Calculated properties

Compound & Symmetry & Case & experiment & Method & Remark & Result \\
\hline
WNbSi$_{4}$ & C2/m & - & - & DFT (PBE) & doubtful: it includes the strain energy of another functional's geometry & E$_{f}$ -0.40 eV/atom \\
AuCl & P63mc & - & - & DFT (PBE) & doubtful: it relaxed to a cell whose proportions differ from the given one's by over 8% & volume 24.6 Å³ per atom \\
ordered Ba$_{0.5}$Sr$_{0.5}$Hf$_{0.5}$Ti$_{0.5}$O$_{3}$ & P4/nmm & - & - & r²SCAN0 & - & calculated min. direct gap 4.396 eV \\
Ti$_{3}$CN$_{2}$ & P2$_{1}$/m & -3% biaxial strain in (001), no Poisson relaxation & - & DFT (PBE) & - & density of states within about 0.4 eV of the Fermi energy 0.337 states/eV per atom; strain energy per atom 39.39 meV per atom; ⟨σ$_{∥}$⟩ (tension positive) -22.69 GPa \\
carbon dioxide (CO$_{2}$) & P6$_{2}$22 & pressurized to 6 GPa & - & DFT (r2SCAN) & doubtful & direction-averaged hole mass m$_{h}$ (harmonic mean) 1.646 m_e \\
NbRuB & P$\bar{6}$2m & - & - & PET-OMat-S (machine-learned potential) & - & G$_{H}$ 114.7 GPa; Young's modulus (Voigt–Reuss–Hill average) 300.0 GPa; elastic stiffness constant C$_{11}$ 433.4 GPa; elastic stiffness constant C$_{12}$ 153.9 GPa; elastic stiffness constant C$_{13}$ 226.0 GPa; elastic stiffness constant C$_{33}$ 288.2 GPa \\
CuAu-type In$_{0.5}$Ga$_{0.5}$P & - & - & - & DFT (PBEsol) & - & volume 22.5 Å³ per atom \\
ReO3-type tungsten trioxide & - & -1% uniaxial deformation along [110] & - & DFT (PBEsol) & - & strain energy per atom 1.047 meV per atom; σ (uniaxial, tension positive) -2.309 GPa \\
LuYAu2Bi4 & P4mm & - & - & DFT (PBE) & without LO-TO splitting & highest phonon wavenumber at q = 0 (without LO–TO splitting) 131 cm^-1 \\
CdSc$_{2}$O$_{4}$ & R3m & - & - & DFT (PBE) & - & calculated energy band gap 3.03 eV \\
GaAlPSb & I212121 & +3.6% shear strain between [100] and [001] & - & DFT (PBE) & - & average nearest-neighbor distance 2.480 angstrom; shortest P–neighbor distance in the first coordination shell 2.425 angstrom; maximum first-shell P–neighbour separation r$_{max}$ 2.474 angstrom \\
NbMoS$_{4}$ & - & 2D sheet & - & WC & - & E$_{f}$ -1.08 eV/atom \\
CsCdI2Br & Pmm2 & - & - & hybrid DFT (HSE06) & doubtful: it includes the strain energy of another functional's geometry & total-energy difference E − E(ordered Pmmm) 14.84 meV per atom \\
Mg$_{14}$CdSb & P$\bar{6}$m2 & - & - & SevenNet-l3i5 (machine-learned potential) & - & E$_{f}$ -0.04 eV/atom \\
ordered Mg$_{0.5}$Zn$_{0.5}$SnSb$_{2}$ & I$\bar{4}$ & - & - & MACE-MPA-0 (machine-learned potential) & - & bulk modulus K 43 GPa \\
zinc rhodium oxide spinel & - & +2% equibiaxial strain in (001) & unstrained ZnRh2O4 (Fd-3m): volume = 11.12 Å³/atom (diffraction) & DFT (PBE) & - & volume 11.6 Å³ per atom \\
CdCu$_{5}$ & P6/mmm & - & - & DFT (PBEsol) & without LO-TO splitting & highest phonon wavenumber at q = 0 (without LO–TO splitting) 327 cm^-1 \\
NaBiSe$_{2}$ & R$\bar{3}$m & - & - & revPBE+D3(BJ) & - & calculated energy band gap 1.16 eV \\
chalcopyrite copper gallium diselenide & I$\bar{4}$2d & - & volume = 21.76 Å³/atom (293 K, diffraction) & PET-OMAD-S (machine-learned potential) & - & volume 21.5 Å³ per atom \\
V2O2Te & I41md & at 15 GPa & - & DFT (PBEsol) & - & volume strain ε$_{V}$ -20.26 % \\
PtOTe & P3m1 & - & - & rev-vdW-DF2 & - & E$_{f}$ -0.33 eV/atom \\
PbSi$_{3}$C & C2/m & pressurized to 4 GPa & - & rev-vdW-DF2 & - & maximum first-shell C–neighbour separation r$_{max}$ 1.552 angstrom; volume strain ε$_{V}$ -6.111 % \\
SnSi2O6 & C2 & -2.4% biaxial strain in the (100) plane & - & revPBE+D3(BJ) & - & direction-averaged hole mass m$_{h}$ (harmonic mean) 2.519 m_e; strain energy per atom 3.295 meV per atom; ⟨σ$_{∥}$⟩ (tension positive) -1.797 GPa \\
NbRhCoAg & Pmmm & +2% biaxial strain in the (001) plane & - & DFT (r2SCAN) & - & volume 14.7 Å³ per atom \\